DFT-PBEsol predicts that tetragonal ScGe (space group I41/amd) has a computed band gap of 0.00 eV.
HSE12 predicts that monoclinic Pt3TeS2Se3 (space group Cm) (remark: doubtful) has a computed band gap of 0.34 eV.
GW (G₀W₀@r²SCAN) gives the (101) face of tetragonal PtSe (space group P42/m) (9.6 Å film) a computed band gap of 0.83 eV.
DFT-HSE06 predicts that tetragonal Rh3Ni (space group I4/mmm) has a computed band gap of 0.00 eV.
SCAN+rVV10 gives the (100) face of tetragonal VCuAl (space group P4/nmm) (7.6 Å film) a computed band gap of 0.00 eV.
DFT-HSE06 predicts that the (110) face of tetragonal NbW (space group P4/nmm) (11.2 Å film) has a computed band gap of 0.00 eV.
HSEsol predicts that the (100) surface of Zr3NbBi (space group C2/m) (10.9 Å film) has a computed band gap of 0.00 eV.
DFT-PBEsol predicts that monoclinic Hg2Zn3SeS3Te (space group Pm) has a computed band gap of 0.00 eV.
DFT-HSE06 predicts that the (110) surface of V8Ir (space group I4/mmm) (12.6 Å film) has a computed band gap of 0.00 eV.
rVV10 gives monoclinic WMo2S5Te (space group Cm) a computed band gap of 0.80 eV.
GAM gives the (100) face of orthorhombic Hf2Zr2CN (space group Cmmm) (3.8 Å film) a computed band gap of 0.00 eV.
rVV10 gives monoclinic SnPt2SSe5 (space group Cm) a computed band gap of 0.00 eV.
DFT-PBEsol gives the (110) face of tetragonal FeBiO4 (space group I41md) (4.8 Å film) a computed band gap of 0.48 eV.
DFT-HSE06 predicts that orthorhombic La5FeAg2 (space group Pbam) has a computed band gap of 0.00 eV.
DFT-HSE06 gives the (11-20) face of rhombohedral Ti4CuAl3 (space group R3m) (7.1 Å film) a computed band gap of 0.00 eV.
DFT-HSE06 gives tetragonal PbCd2HgSe4 (space group I-42m) a computed band gap of 1.75 eV.
DFT-PBEsol gives monoclinic Mg2GaAl2 (space group P2/m) a computed band gap of 0.00 eV.
DFT-HSE06 predicts that a thin (010)-oriented layer of Ir2MnTe6 (about 8 Å thick (on the ordered crystal's own axes), with Nb for the outermost Ir) has a computed band gap of 0.00 eV.
r²SCAN+SOC gives NbW5CN5 (space group Pm) a computed band gap of 0.00 eV.
DFT-HSE06 gives the (10-10) face of rhombohedral W6Ag (space group R-3) (3.4 Å film) a computed band gap of 0.00 eV.
DFT-HSE06 gives the (100) face of tetragonal Ta4Cr (space group I4/m) (7.2 Å film) a computed band gap of 0.00 eV.
AM05 predicts that the (001) face of monoclinic SrAl2TiO6 (space group C2/c) (8.3 Å film) has a computed band gap of 2.54 eV.
PBEsol+SOC predicts that the (10-10) face of D019 Ni3In (4.6 Å film) has a computed band gap of 0.00 eV. Experiment gives bulk Ni3In (P63/mmc) a band gap of 0 eV (a metal, no gap).
DFT-HSE06 gives the (110) surface of Sc3AgIn2 (space group P4/mmm) (4.7 Å film) a computed band gap of 0.00 eV.
DFT (LDA) predicts that YAlSi (space group P-62m) has a computed band gap of 0.00 eV.
DFT-HSE06 gives orthorhombic Mg2CdHg2Te5 (space group C222) a computed band gap of 1.38 eV.
HSEsol predicts that the (110) face of cubic LaO (space group I-43m) (10.5 Å film) has a computed band gap of 0.00 eV. Experiment gives bulk LaO (NaCl type, Fm-3m) a band gap of 0 eV (metallic, no gap).
r²SCAN+D3(BJ) predicts that the (100) face of tetragonal AgCuIn2Se4 (space group I-42m) (11.8 Å film) has a computed band gap of 0.52 eV. Experimentally, AgCuIn2Se4 (alloy, I-42d) has a band gap of 1.09 eV (film, 300 K, optical transmission).
AM05+U predicts that cubic Ba2TiSnO6 (space group Fm-3m) has a computed band gap of 2.91 eV.
DFT-r2SCAN predicts that a thin (110)-oriented layer of W2IrRh (about 8 Å thick, with Ni for the outermost Rh) has a computed band gap of 0.00 eV.
DFT-HSE06 predicts that the (010) surface of BiSb3Te6 (space group P21/m) (8.5 Å film) has a computed band gap of 1.04 eV. In experiments on bulk BiSb3Te6 (alloy, R-3m), the band gap is 0.17 eV (FTIR absorption edge).
DFT-HSE06 gives the (010) face of orthorhombic CdZnO2 (space group Cmc21) (12.6 Å film) a computed band gap of 1.30 eV.